Computed values

Formula; Space group; Case; Functional; Remark; Result; observed
VBiSe4; #187; -; DFT-HSE06; -; largest spin moment on one atom 1.350 μB; -
double perovskite NiSr2TeO6; #12; in the unit cell of Sr2ZnTeO6; DFT-PBEsol; -; largest spin moment on one atom 1.574 μB; -
CrZrO3; Pnma; -; DFT-PBE; not the ground state; largest spin moment on one atom 3.916 μB; -
CrRb3Ge2O7; #194; -; DFT-r2SCAN; -; largest spin moment on one atom 2.850 μB; -
Mg2Mn2Ni11In7; C2/m; -; DFT-PBE; -; largest spin moment on one atom 3.470 μB; -
TiNiLa2O6; #225; -; DFT-r2SCAN; not the ground state; largest spin moment on one atom 1.621 μB; TiNiLa2O6 (P21/c): ordered moment = 2.05 μB (for Ni, 1.5 K, neutron powder diffraction)
BiMnAl2O6; R3; -; PBE+U; -; largest spin moment on one atom 4.200 μB; -
AlNiFeMn; #216; -; DFT-PBE; -; largest spin moment on one atom 2.600 μB; -
Eu3Sb2As2; #43; -; PBE+U; -; largest spin moment on one atom 6.730 μB; -
Sn3CrRbO8; #8; -; DFT-r2SCAN; -; largest spin moment on one atom 2.910 μB; -
InAuGd; #189; -; DFT-PBEsol; -; largest spin moment on one atom 6.960 μB; -
CoTiSr2O6; #123; under uniaxial strain of +1.5% in the [001] direction; DFT (LDA); doubtful: the k-mesh, or the interpolation on it, may be too coarse; largest spin moment on one atom 1.256 μB; -
Cs2Cu2Cl3Br3; Cm; -; DFT-PBEsol; -; largest spin moment on one atom 0.421 μB; -
MnNa2F6; #225; -; DFT-PBE; -; largest spin moment on one atom 2.835 μB; -
Ba2LuMn4O8; Cmmm; -; DFT-r2SCAN; -; largest spin moment on one atom 4.210 μB; -
PtRhCs4F12; #164; -; DFT-r2SCAN; -; largest spin moment on one atom 0.601 μB; -
NaSr2Fe3O6; Fmmm; -; DFT-r2SCAN; -; largest spin moment on one atom 3.530 μB; -
NiMgKO6I; #149; -; mBJ; -; largest spin moment on one atom 1.805 μB; -
AlFeBi2O6; #146; -0.75% (0001) biaxial strain; DFT (LDA); -; largest spin moment on one atom 4.087 μB; -
perovskite yttrium chromite; -; -; PBE+U; not the ground state; largest spin moment on one atom 2.914 μB; ordered moment = 3 μB (orthorhombic perovskite, for Cr, neutron diffraction)
ZnMnCd2Te4; #8; under uniaxial strain of +1% in the [100] direction; DFT-PBEsol; -; "largest spin moment on one atom 4.206 μB; energy relative to the unstrained cell 0.487 meV/atom; uniaxial stress, positive in tension 0.508 GPa"; -
VNbHf2O8; #35; under uniaxial strain of -2% in the [100] direction; DFT-PBEsol; -; "largest spin moment on one atom 1.673 μB; energy relative to the unstrained cell 6.639 meV/atom; uniaxial stress, positive in tension -8.807 GPa"; -
hexagonal VBaSe3; -; +1% (0001) biaxial strain; DFT-PBE; doubtful: the k-mesh, or the interpolation on it, may be too coarse; largest spin moment on one atom 1.001 μB; -
chromium(III) oxide; #167; -; DFT-r2SCAN; -; largest spin moment on one atom 2.795 μB; ordered moment = 2.8 μB (for Cr, 4.2 K)
NiNa5SC2; #123; in the unit cell of Na5NiSO2; DFT-PBEsol; -; largest spin moment on one atom 0.246 μB; -
Fe2SeTe; -; ultrathin sheet; revPBE; -; largest spin moment on one atom 1.883 μB; -
OsMg4N4; #215; -; DFT-r2SCAN; doubtful; largest spin moment on one atom 1.217 μB; -
Ni3Zn2O5; #166; antiferromagnetic order between adjacent (11-20) planes; DFT-PBE; -; "largest spin moment on one atom 1.426 μB; energy relative to the ferromagnetic start 99.99 meV per Ni atom"; -
NiPS3; C2/m; -; r2SCAN+rVV10; -; largest spin moment on one atom 1.417 μB; ordered moment = 1.05 μB (for Ni, by neutron diffraction)
CdMnSe2; C2/m; +0.5% biaxial strain in the (010) plane; DFT-PBE; -; largest spin moment on one atom 4.581 μB; -
VTiO3; #148; -; DFT-PBE; -; largest spin moment on one atom 1.567 μB; -
Fe4SrRbAs4; #12; -; DFT-PBEsol; doubtful; largest spin moment on one atom 1.192 μB; -